Calculations on magnesite (MgCO3) in R-3c with LDA, Reuss's bound, as under hydrostatic pressure yield a bulk elastic modulus of 121 GPa. As measured, it has a bulk modulus of 114 GPa (magnesite). Calculations on monoclinic CDP in No. 11 with optB88-vdW, Reuss's bound, as under hydrostatic pressure yield a bulk elastic modulus of 24 GPa. With revTPSS, we obtain for NaCl-type lanthanum monotelluride a bulk elastic modulus of 59 GPa. Measurements on it find a bulk modulus of 60.6 GPa. Calculations on Ti2SnC MAX phase in P63/mmc with optB88-vdW yield a bulk elastic modulus of 138 GPa. Measurements on it find a bulk modulus of 152 GPa (MAX phase). Calculations on cubic yttrium hexaboride in No. 221 with revPBE+D3 yield a bulk elastic modulus of 179 GPa. As measured, it has a bulk modulus of 165.9 GPa (cubic CaB6-type, 300 K, synchrotron X-ray diffraction in diamond anvil cell). Calculations on rhombohedral perovskite praseodymium aluminate with optB86b-vdW yield a bulk elastic modulus of 196 GPa. Calculations on B27 iron monoboride with B3LYP, Reuss's bound, as under hydrostatic pressure yield a bulk elastic modulus of 137 GPa. In the lab, it shows a bulk modulus of 248 GPa (powder, X-ray diffraction in a diamond anvil cell to 24 GPa). With AM05, we obtain for CeSn3 in Pm-3m a bulk elastic modulus of 70 GPa. In the lab, it shows a bulk modulus of 54 GPa. Calculations on antifluorite Na2S in Fm-3m with revPBE+D3 yield a bulk elastic modulus of 32 GPa. In experiments on it, the bulk modulus is 49.4 GPa (antifluorite). With HSE06+D3, we obtain for B1 lithium chloride a bulk elastic modulus of 40 GPa. Measurements on it find a bulk modulus of 31.53 GPa (298 K, adiabatic). Calculations on wulfenite (PbMoO4) in I41/a with optB88-vdW yield a bulk elastic modulus of 73 GPa. Experimentally, it has a bulk modulus of 72 GPa. Calculations on chalcopyrite copper aluminum sulfide with vdW-DF-cx yield a bulk elastic modulus of 88 GPa. Experiment gives CuAlS2 (I-42d) a bulk modulus of 99 GPa (chalcopyrite). Calculations on filled skutterudite Fe₄PrP₁₂ with vdW-DF2 yield a bulk elastic modulus of 113 GPa. Calculations on rock-salt strontium selenide in No. 225 with AM05 yield a bulk elastic modulus of 43 GPa. Experimentally, SrSe (Fm-3m) has a bulk modulus of 45 GPa (powder, high-pressure X-ray diffraction). Calculations on α-BiBO in No. 5 with rev-vdW-DF2, Reuss's bound, as under hydrostatic pressure yield a bulk elastic modulus of 21 GPa. Experiment gives it a bulk modulus of 38 GPa (high-pressure powder XRD). Calculations on defect stannite In₂HgTe₄ with optB86b-vdW yield a bulk elastic modulus of 28 GPa. When it is measured, the bulk modulus is 29.9 GPa (defect stannite, single crystal, 77 K or room temperature, ultrasonic pulse superposition). Calculations on gallium(III) nitride with PET-OMat, Reuss's bound at 300 K, on a structure that the potential relaxed and DFT didn't yield a bulk elastic modulus of 165 GPa. When GaN (P63mc) is measured, the bulk modulus is 210 GPa (isotropic average of measured elastic constants). Calculations on rock-salt HfC in Fm-3m with r2SCANh yield a bulk elastic modulus of 249 GPa. Experiment gives it a bulk modulus of 241 GPa (298 K). With HSE06+D3, we obtain for FeCaSi₂O₆ hedenbergite a bulk elastic modulus of 122 GPa. In the lab, it shows a bulk modulus of 120 GPa (hedenbergite, single crystal, 298 K, adiabatic). With LDA, we obtain for siderite (ferrous carbonate) in No. 167 a bulk elastic modulus of 138 GPa. Measurements on it find a bulk modulus of 117 GPa (siderite, 300 K). Calculations on MAX-phase GaTi₂N with PET-OMat, Reuss's bound at 300 K, on a structure that the potential relaxed and DFT didn't yield a bulk elastic modulus of 138 GPa. As measured, it has a bulk modulus of 189 GPa (hexagonal, fit to compression data up to about 50 GPa). With BLYP, we obtain for hexagonal titanium silicocarbide in No. 194 a bulk elastic modulus of 166 GPa. As measured, it has a bulk modulus of 190 GPa. Calculations on orthorhombic Re₂P in No. 62 with PBEsol, Reuss's bound at 300 K, on the crystal relaxed again in that yield a bulk elastic modulus of 312 GPa. In the lab, Re2P (Pnma) shows a bulk modulus of 304 GPa (powder). Calculations on monazite-type lead chromate with r2SCAN0 yield a bulk elastic modulus of 46 GPa. Experimentally, it has a bulk modulus of 57 GPa (powder, 295 K, X-ray diffraction in a diamond cell).